Calculations on AgScB4S8 (C2) with r2SCAN yield a magnetic moment of 0.00 μB/atom.
Calculations on Ca2Hg3Tl3 (Im-3m) with r2SCAN yield a theoretical density of 10.21 g/cm³, an energy above the lowest-energy combination of other phases of 36 meV atom⁻¹ and a density of states at the Fermi level of 0.53 per eV per atom.
With r2SCAN, we obtain for NaNiVO$_{5}$ (P-1) a theoretical density of 3.95 g/cm³, an energy above the lowest-energy combination of other phases of 110 meV atom⁻¹ and an atomisation energy per atom of 4.87 eV per atom.
With r2SCAN+rVV10, we obtain for NaPbSbTe3 (Pmn21) a theoretical density of 6.30 g/cm³, an energy above the lowest-energy combination of other phases of 8 meV atom⁻¹ and an atomisation energy per atom of 2.93 eV per atom.
Calculations on VIrAs (Pnma) with r2SCAN yield a magnetic moment of 0.00 μB/atom.
With r2SCAN, we obtain for CoB (Cmcm) an atomic volume of 7.6 Å3/atom. Experimentally, CoB (Pnma) has a volume of 7.86 Å³/atom (diffraction).
With PBE, we obtain for As (Cmmm) (spin-unpolarized) a theoretical density of 6.04 g/cm³, an atomisation energy per atom of 2.80 eV per atom and a density of states at the Fermi level of 0.46 per eV per atom. In experiments on As (R-3m), the cohesive energy is 2.96 eV per atom (0 K). In experiments on As (trigonal, R-3m), the density is 5.7 g/cm³ (298 K).
Calculations on K$_{2}$Fe$_{7}$O$_{11}$ (P1) with r2SCAN+U yield a formation energy from the elements of -1.56 eV per atom.